GeBi2Sb2S7 (No. 156) / rVV10 / m_e* 0.22 mₑ
Fe4AsPCl2 (No. 99), spin-restricted / r2SCAN (remark: doubtful: it includes the strain energy of another functional's geometry) / ΔE relative to the FM-initialized calculation 666.8 meV per Fe atom
InGa4P5 (No. 119) / GFN1-xTB (tight binding) / min. optical phonon freq. at Γ (imag. as negative) 57.23 1/cm
zirconium mononitride (ZrN) (No. 194) / PET-MAD-S 1.6 (machine-learned potential) / formation enthalpy -1.63 eV atom⁻¹; vs measured: ZrN (Fm-3m): formation enthalpy = -87 kcal/mol, or -1.89 eV/atom (298 K)
rutile magnesium fluoride (No. 136) / PET-MAD-S 1.6 (machine-learned potential) / total energy with respect to the Imma structure -162.1 meV atom⁻¹
Hf3TiC4 (Pm-3m) / MACE-MPA-0 (machine-learned potential) / min. optical phonon freq. at Γ (imag. as negative) 145.4 1/cm
Ti5Nb2N7 (No. 12), +2.25% (010) biaxial strain, out-of-plane dimension fixed / PBE / D(E) averaged from about 0.4 eV below to about 0.4 eV above E_F 0.474 states/eV per atom / energy relative to the unstrained structure 20.22 meV atom⁻¹ / direction-averaged in-plane stress σ_ip (positive for tension) 13.70 GPa
N-phase sodium niobium oxide / HSE06@PBE / calculated E_g 4.58 eV; vs measured: NaNbO3 (orthorhombic perovskite, Pbcm): band gap = 3.45 eV
WSSe (No. 156), +1.5% strain along the [11-20] axis, no transverse cell relaxation / PBE / calculated direct gap E_g,dir 0.972 eV; vs measured: WSSe (alloy, P63/mmc): optical gap = 1.77 eV (1 layer, micro-photoluminescence peak)
LaBN2 (No. 2), (010) biaxial strain, ε = +3% / MACE-MPA-0 (machine-learned potential) / cell volume per atom 13.4 Å³ per atom; vs measured: unstrained LaBN2 (P-1): volume = 12.64 Å³/atom (diffraction)
spinel cadmium indium selenide, [111] axis strained uniaxially by +0.8% / PET-OMat-S (machine-learned potential) / energy relative to the unstrained structure 0.352 meV atom⁻¹ / tension-positive uniaxial stress 0.539 GPa
InBAsSb (No. 160) / r²SCAN+rVV10 (remark: doubtful: it includes the strain energy of another functional's geometry) / formation enthalpy 0.12 eV atom⁻¹
AgCuIn (No. 156) / PBEsol (remark: doubtful: it includes the strain energy of another functional's geometry) / formation enthalpy 0.07 eV atom⁻¹
GeSiO4 (No. 65), [100] axis strained uniaxially by +2% / HSE06@PBE / calculated direct gap E_g,dir 4.935 eV
Y2FeSbO7 (Imma) / r2SCAN / calculated gap between occupied and unoccupied bands at the sampled k-points (may overestimate the band gap, reported as 0 below 0.1 eV) 1.39 eV
LiTlSn2As4 (I-4), at 3 GPa / PBE0@PBE / calculated E_g 1.19 eV
LaLuAl2O6 (No. 121) / PBE / density 7.271 g/cm^3 / average nearest-neighbor distance 2.002 angstrom / a 5.293 angstrom / c-axis lattice parameter 7.563 angstrom / average Lu-site bond length (4 nearest neighbors) 2.281 angstrom
BaAgAs (No. 194) / PBEsol / formation enthalpy -0.79 eV atom⁻¹
tantalum(IV) sulfide (TaS2), 2D sheet, in-plane strain: -1%, biaxial / PBE (remark: without LO-TO splitting) / maximum zone-center phonon frequency (no LO-TO splitting) 388 1/cm
KSrZrNbO6 (No. 129), (001) biaxial strain, ε = +2.25% / HSE06@PBE / calculated E_g 2.96 eV
NaFeS2O8 (C2/m) / PBE / harmonic average of the effective mass of holes over crystal directions 1.698 mₑ / maximum local spin moment 4.014 μ_B
WMo3Te8 (No. 25) / PET-OMat-S (machine-learned potential) (remark: doubtful: it includes the strain energy of another functional's geometry) / formation enthalpy -0.22 eV atom⁻¹
CuPt-ordered In2PAs (R3m), +0.5% uniaxial strain along [0001] / PET-MAD-S 1.6+D3(BJ) (machine-learned potential) / cell volume per atom 26.7 Å³ per atom
GaB3N2As2 (No. 160) / GFN1-xTB (tight binding) / cell volume per atom 11.3 Å³ per atom
WMoBi2I2 (No. 187) / rev-vdW-DF2 / cell volume per atom 25.7 Å³ per atom
GeInSb3Te7 (No. 156) / PET-OMAD-S (machine-learned potential) (remark: doubtful: it includes the strain energy of another functional's geometry) / formation enthalpy -0.15 eV atom⁻¹
Ag (Im-3m) / r2SCAN / avg. Fermi velocity v_F 14.45 10⁵ m/s
ZnGa2SiO6 (No. 87), in the ZnIn2SiO6 lattice / LDA / average nearest-neighbor distance 1.847 angstrom / average Ga-site bond length (4 nearest neighbors) 2.130 angstrom
GeSi5N8 (No. 6), [100] axis strained uniaxially by -2% / HSE06@PBE / calculated direct gap E_g,dir 5.611 eV
TaSnSe4, 2D sheet, in-plane strain: +4.8%, biaxial / PBEsol / calculated E_g 0.00 eV
zirconium(IV) sulfide (ZrS2), 2D sheet / r²SCAN+rVV10 / calculated direct gap E_g,dir 2.030 eV
B2NAs (No. 115), [001] axis strained uniaxially by -0.5% / rVV10 / cell volume per atom 9.9 Å³ per atom